{"formula": "InAl₂N₃", "sg": "P3m1", "case": "-1.5% biaxial strain in the (0001) plane", "xc": "DFT (LDA)", "atomic volume [Å³ per atom]": 11.5}
{"formula": "double perovskite barium yttrium niobate", "xc": "DFT-PBE", "atomic volume [Å³ per atom]": 15.4, "expt.": "volume 14.99 Å³/atom (diffraction)"}
{"formula": "Ti2Ru4PtAl3", "sg": "R3m", "case": "-3% uniaxial strain along [0001]", "xc": "DFT-PBE", "atomic volume [Å³ per atom]": 13.9}
{"formula": "Rb₂MgZnH₆", "sg": "Fm-3m", "xc": "DFT-PBEsol", "atomic volume [Å³ per atom]": 12.6}
{"formula": "Au₄In₇Sb", "sg": "Amm2", "xc": "DFT-r2SCAN", "atomic volume [Å³ per atom]": 24.1}
{"formula": "TiN (titanium(III) nitride)", "xc": "DFT (LDA)", "atomic volume [Å³ per atom]": 9.1, "expt.": "volume 9.49 Å³/atom (diffraction)"}
{"formula": "zinc-blende tin monocarbide", "sg": "F-43m", "case": "-1.6% uniaxial strain along [110]", "xc": "PET-MAD-S 1.6 (machine-learned potential)", "atomic volume [Å³ per atom]": 15.9}
{"formula": "LiY₂Zn₈In", "sg": "Pmmm", "xc": "vdW-DF-C09", "atomic volume [Å³ per atom]": 17.3}
{"formula": "Ge₃Si₁₁", "sg": "Imm2", "case": "at 6 GPa", "xc": "Tersoff (force field)", "atomic volume [Å³ per atom]": 19.4}
{"formula": "TaVSe5", "sg": "Pm", "xc": "DFT-PBEsol", "atomic volume [Å³ per atom]": 27.7}
{"formula": "GeAs₂S₂Te₂", "sg": "R3m", "xc": "DFT (LDA)", "atomic volume [Å³ per atom]": 22.5}
{"formula": "GaAl₄P₅", "sg": "Imm2", "case": "-1% uniaxial strain along [010]", "xc": "DFT-r2SCAN", "atomic volume [Å³ per atom]": 20.4}
{"formula": "alpha-Zr", "sg": "P63/mmc", "xc": "DFT-PBE", "atomic volume [Å³ per atom]": 23.4, "expt.": "volume 23.28 Å³/atom (diffraction)"}
{"formula": "Hf₂NbN₃", "sg": "Immm", "xc": "DFT-PBEsol", "atomic volume [Å³ per atom]": 11.1}
{"formula": "HfN (hafnium(III) nitride)", "sg": "P6₃/mmc", "case": "+1.2% uniaxial strain along [0001]", "xc": "DFT-PBEsol", "atomic volume [Å³ per atom]": 11.5, "expt.": "unstrained HfN (Fm-3m): volume 11.53 Å³/atom (diffraction)"}
{"formula": "TiSiC2", "sg": "P3m1", "case": "+1.6% biaxial strain in the (11-20) plane", "xc": "DFT (LDA)", "atomic volume [Å³ per atom]": 11.5}